DFT results

Crystal; Space group; System; Method; Remark; Result; experimental value
WMoO6; -; atomically thin sheet, -0.8% biaxial strain in its plane; HSE06; -; "theoretical lowest direct band-gap energy E_dir 3.683 eV; orientationally averaged effective hole mass (harmonic average) 1.106 m_e; strain energy 1.881 meV atom⁻¹; average in-plane stress σ2D (+ tensile, − compressive) -1.803 N/m"; -
triclinic Cs2Sb2TeSe3; P1, no. 1; -; PET-OMat-S+D3(BJ) (machine-learned potential); -; compression modulus 10 GPa; -
tetragonal Na2CuSbS4; I-42m, no. 121; -; r2SCAN; -; CBM effective mass 0.29 m_e; -
orthorhombic SrSnS2; Pmc2_1, no. 26; -; HSE06; doubtful: it includes the strain energy of another functional's geometry; enthalpy of formation -1.4 eV/atom; -
monoclinic In2SnGeO7; Cm, no. 8; -; PBEsol; -; enthalpy of formation -1.7 eV/atom; -
rhombohedral In3Al2N2P3; R3m, no. 160; -2% biaxial strain in the (0001) plane; PET-MAD-S 1.6 (machine-learned potential); -; "strain energy 9.803 meV atom⁻¹; half-trace of the in-plane stress tensor (compression negative) -4.114 GPa"; -
AgHS; Aem2; -; rev-vdW-DF2; doubtful; CBM effective mass 0.50 m_e; -
β-SnSe; Cmcm, no. 63; -; r2SCAN+rVV10; -; enthalpy of formation -0.5 eV/atom; formation enthalpy = -94.5 kJ/mol (β, 298 K)
rhombohedral SrLa2SnO6; R-3, no. 148; -; PBEsol; -; "orientationally averaged effective hole mass (harmonic average) 1.195 m_e; VRH shear modulus G 47.81 GPa; Young's modulus (Voigt–Reuss–Hill average) 122.8 GPa; second-order elastic constant C11 204.5 GPa; second-order elastic constant C12 91.78 GPa"; -
TiCu2Al; Fm-3m; -; r2SCAN; -; volume 13 Å³/atom; volume = 13.66 Å³/atom (diffraction)
BaAgAl3; I4mm; -; r2SCAN; -; compression modulus 57 GPa; -
TiWN2; P3m1; +1.6% uniaxial strain along [1-100], other dimensions held; MACE-MPA-0 (machine-learned potential); doubtful: it relaxed to a cell whose proportions differ from the given one's by over 8%; "strain energy 2.106 meV atom⁻¹; uniaxial stress (+ tensile, − compressive) 3.482 GPa"; -
cubic TiCo4Pt; F-43m, no. 216; -1.5% biaxial strain in the (111) plane, other dimensions held; PBEsol+DMFT; -; "long-time d-shell moment in the paramagnet (maximum over sites) 0.590 μ_B; max. instantaneous d moment 1.610 μ_B; quasiparticle mass enhancement 1/Z 1.855"; -
Cu2CdSiS2Se2; C2; -; LDA; -; CBM effective mass 0.10 m_e; -
B20 CrGe; P2_13, no. 198; -3% biaxial strain in the (001) plane; PBEsol; -; theoretical bandgap 0.0 eV; -
rhombohedral Sc4AgNi2Zn; R-3m, no. 166; -; PBEsol; -; enthalpy of formation -0.4 eV/atom; -
Mn4P3; C2/m; -; HSE06; -; theoretical bandgap 0.0 eV; -
chalcopyrite MgSiN2; I-42d, no. 122; +1.2% biaxial strain in the (001) plane; LAK; -; volume 11 Å³/atom; -
hexagonal Ti3Pd13; P-6m2, no. 187; on the lattice of Ti3Ni13; PBEsol; -; "avg. NN distance rNN 2.483 Å; mean distance d_avg of the 12 nearest atoms from the Pd site 2.501 Å"; -
rhombohedral Pb2Zn5S7; R3m, no. 160; -; PET-OMAD-S (machine-learned potential); -; lowest optical phonon frequency at Γ (imaginary shown as negative) -50.98 cm^-1; -
rhombohedral TiTlBr6; R-3, no. 148; -; r2SCAN; -; density of states N(E) averaged over approximately EF ± 0.2 eV 0.450 states/eV per atom; -
rhombohedral Ba4RhAg3; R-3m, no. 166; -; PBEsol; -; "second-order elastic constant C33 58.04 GPa; second-order elastic constant C44 12.76 GPa; ν (Hill average) 0.344; longitudinal acoustic velocity (polycrystalline average) 2.650 km/s; vt (polycrystal) 1.293 km/s; θD from the mean sound velocity 139.6 K"; -
orthorhombic Si13C; Imm2, no. 44; at 5 GPa; HSE06; -; theoretical bandgap 0.3 eV; -
rhombohedral PbReF6; R-3m, no. 166; -; SevenNet-0 (machine-learned potential); -; volume 15 Å³/atom; -